ferroelectric LiO3Ta (R3c), point defect Be_{Li}, 1 out of 8 / GGA-PBEsol (remark: doubtful) / net spin moment of the cell: 0.243 μB / largest spin moment on one atom: 0.064 μB
orthorhombic InN3ScY (Pmmn) / r²SCAN / lattice constant a: 3.316 Å / lattice constant b: 4.730 Å / lattice constant c: 9.875 Å
monoclinic HfMo4N8W3 (Pm) / optB88-vdW (remark: doubtful: it includes the strain energy of another functional's geometry) / formation energy: -0.66 eV per atom
tetragonal B2HfNi2 (I4/mmm), (100) slab, d_slab = 10.2 Å / r²SCAN / work function: 4.48 eV
tetragonal MoO4Sn (I41md), (110) slab, d_slab = 4.7 Å / N12 (remark: not the ground state) / computed band gap: 2.81 eV
monoclinic HfSe3 (P21/m), point defect Mg_{Hf}, Mg doping level: 12.5% / r2SCAN+rVV10 (remark: doubtful: the cells may differ in a second way, such as a distortion that only some of them made, so their differences needn't come from the stated change) / mean distance from the doped site to its 8 nearest neighbours: 2.840 Å
trigonal AgCu2 (P-3m1) / GGA-PBEsol / formation energy: 0.11 eV per atom
CrSnO4 (I-4m2), neutral Sn vacancy, 30-atom cell, from the pure elements / r²SCAN / formation energy: 6.10 eV
monoclinic MoO8WZr (Cc) / r²SCAN / volume: 13.1 Å³ per atom
orthorhombic Au2S4SnSr (I222) / PET-OMat-S (machine-learned potential) / formation energy: -0.71 eV per atom
tetragonal In3TiZr4 (I4/mmm), (100) slab, d_slab = 8.7 Å / HSE (remark: doubtful: it includes the strain energy of another functional's geometry) / surface energy: 1.51 J/m²
monoclinic Pt5RhZn6 (P2/m), neutral point defect Va_{Pt} (next to 4 Pt and 8 Zn), vs. pure elements, 24 atoms/cell / r2SCAN+rVV10 (remark: doubtful: it includes the strain energy of another functional's geometry) / formation energy: 1.51 eV
MgTiTa2O8 (C2), neutral Ta vacancy (8-fold site), 48-atom cell / WC / net spin moment of the cell: 1 μB / largest spin moment on one atom: 0.664 μB
Al2Ga3NP4, (010)-oriented film, about 8 Å thick, orientation given in the ordered crystal's axes, with antimony in place of the outermost phosphorus / LDA / electron affinity: 3.99 eV
YCuS2 (Pnma), (100) surface, 13.3 Å film / PET-OMAD-S (machine-learned potential) / surface energy: 0.55 J/m²
In3Se4 (R-3m), Pd substituting for In (3-fold site), 1 in 12 / r²SCAN (remark: doubtful: it includes the strain energy of another functional's geometry) / substitution energy: 1.18 eV
Cu3Au-type InPt3, (111) slab, d_slab = 9.2 Å / HSE / computed band gap: 0.00 eV [observed: bulk InPt3 (Cu3Au type, Pm-3m): band gap = 0 eV (a metal, no gap)]
monoclinic Mn6N (C2/m) / GGA-PBEsol / density of states within about 0.4 eV of the Fermi level: 1.142 states/eV per atom
orthorhombic AsGa2In2Sb3 (Amm2), neutral point defect Va_{Ga} (next to 2 As and 2 Sb), vs. pure elements, 32 atoms/cell / PET-OMat-S (machine-learned potential) / formation energy: 2.02 eV
monoclinic AlLi2Pd6Pt3 (C2/m) / r²SCAN / mean distance from Li to its 12 nearest neighbours: 2.733 Å / mean distance from Al to its 12 nearest neighbours: 2.721 Å
Mg2SnZnO4 (Pm), neutral O vacancy (next to 1 Mg, 2 Sn and 1 Zn), 32-atom cell / HSE / mean outward shift of the defect site's first shell of neighbours: -0.107 Å / largest shift of a host atom: 0.327 Å
tetragonal CsLiMgS2 (I-4m2), neutral point defect Va_{Cs}, vs. pure elements, 25 atoms/cell / HSE (remark: doubtful: it includes the strain energy of another functional's geometry) / formation energy: 4.08 eV
rhombohedral C3NTi2V2 (R-3m), (11-20) slab, d_slab = 7.4 Å / HSE (remark: doubtful: it includes the strain energy of another functional's geometry) / surface energy: 3.32 J/m²
Cu2GeS3 (Cmc21), Si substituting for Ge, 1 in 6 / r²SCAN / computed widest gap near the Fermi level: 0.794 eV / computed gap between filled and empty levels: 0.794 eV [observed: undoped Cu2GeS3 (Cc): band gap = 1.59 eV (exciton photoluminescence)]
cubic CsLiO4Se (F-43m) / GGA-PBEsol / lowest optical phonon at the zone centre (negative if imaginary): -83.95 cm⁻¹
CoCuInBi (Pmn21) / vdW-DF3-opt2 / volume: 17.7 Å³ per atom
PtSSe (P-3m1), sheet, 4 layers / r2SCAN+D3(BJ) / ionization potential: 4.57 eV
tetragonal CoCuPt (P4mm), (110) slab, d_slab = 5.7 Å / GGA-PBEsol / computed band gap: 0.00 eV
rhombohedral In2N7Sc2Y3 (R3m), point defect Ca_{Y} (site 1 of 3), 1 out of 9 / r2SCAN+D3(BJ)-ATM / substitution energy: 2.50 eV
trigonal CrMoN4Ti2 (P3m1) / MACE-MPA-0 (machine-learned potential) / elastic constant C44: 121.6 GPa / Poisson's ratio (Hill average): 0.295 / longitudinal speed of sound in a polycrystal: 9.070 km/s / transverse speed of sound in a polycrystal: 4.892 km/s / elastic Debye temperature: 767.5 K
trigonal HfS4Se4Zr3 (P3), point defect P_{S} (next to 1 Hf and 2 Zr), 1 out of 12 / HSE06+D3(BJ) / computed widest gap near the Fermi level: 1.133 eV / computed gap between filled and empty levels: 0.000 eV
orthorhombic MoO8TiV2 (Cmm2), point defect S_{O} (site 3 of 4), 1 out of 16 / HSE (remark: doubtful: it includes the strain energy of another functional's geometry) / substitution energy: 3.63 eV